First-principles data

formula & space group & case & method & remark & result & measured \\
\hline
Al2Ti & - & (001) film, roughly 12 Å in thickness, outermost Al sites occupied by Ga & PW91 & - & density of electronic states g(E) within roughly 0.2 eV on either side of the Fermi level 0.471 states/eV per atom & - \\
GeIrNi & #129 & Co_Ni center, doped with 12.5% cobalt & DFT (PBEsol) & doubtful: the average over energy may be far from the value at the Fermi level itself, and can even change the other way & density of electronic states g(E) within roughly 0.4 eV on either side of the Fermi level 0.839 states/eV per atom & - \\
Ti2CTe2 & I4/mmm & As substituting for Te, 1 in 10 & DFT (LDA) & - & density of electronic states g(E) within roughly 0.4 eV on either side of the Fermi level 0.677 states/eV per atom & - \\
rhombohedral antimony(III) iodide & #148 & sheet, 1 monolayer & r2SCAN+D3(BJ) & - & reciprocal of the direction-averaged inverse hole effective mass 1.371 m0 & - \\
BiI2SbSe2 & #11 & sheet, 2L & PBE+D4 & - & EA 4.29 eV & - \\
PtGe2 & Pnnm & (010) surface, 12.4 Å film & DFT (PBEsol) & - & workfunction 4.62 eV & - \\
InN3ScY & #11 & S_N center (next to 3 In, 1 Sc and 2 Y), 1/12 substitution & DFT (PBE) & - & a-axis length 4.813 Å; lattice constant b 4.781 Å; c-axis lattice parameter 7.690 Å; ⟨d⟩ from the doped site to its 6 NNs 2.595 Å; lattice volume change on a per-atom basis 6.119 % & - \\
InGa2SbAs2 & P3m1 & - & DFT (PBE) & - & atomic volume 27.8 Å³/atom & - \\
1T-PtSSe & - & sheet, 1 monolayer & DFT (LDA) & doubtful & ionization potential 6.53 eV & - \\
As3GaIn2(100) & #119 & 4.2 Å slab & HSE03 & - & theoretical VBM–CBM gap 1.68 eV & - \\
hcp elemental cadmium & - & - & DFT (PBEsol) & - & atomic volume 21.3 Å³/atom & volume 21.59 Å³/atom (diffraction) \\
LuO3S3Y3 & #6 & - & MACE-MPA-0 (machine-learned potential) & - & atomic volume 19.5 Å³/atom & - \\
antiperovskite potassium auride oxide & - & - & DFT (PBEsol) & - & a-axis length 5.205 Å; mass per unit volume 3.889 g/cm^3; mean nearest-neighbor separation 2.818 Å; avg. distance from K to its 2 NNs 2.603 Å & a = 5.24 Å (X-ray diffraction) \\
Ga5InS2Se4 & #8 & sheet, 1 monolayer & DFT (LDA) & doubtful: it includes the strain energy of another functional's geometry & E_form -0.57 eV/atom & - \\
α-tin(II) oxide & - & sheet, 3L & DFT (PBEsol) & - & EA 3.91 eV & SnO (P4/nmm): electron affinity 3.8 eV (printed film about 4 nm thick, UPS) \\
B4Cr3(100) & #71 & 4.4 Å slab & DFT (LDA) & doubtful & workfunction 4.72 eV & B4Cr3 (Immm): work function 3.14 eV (298 K) \\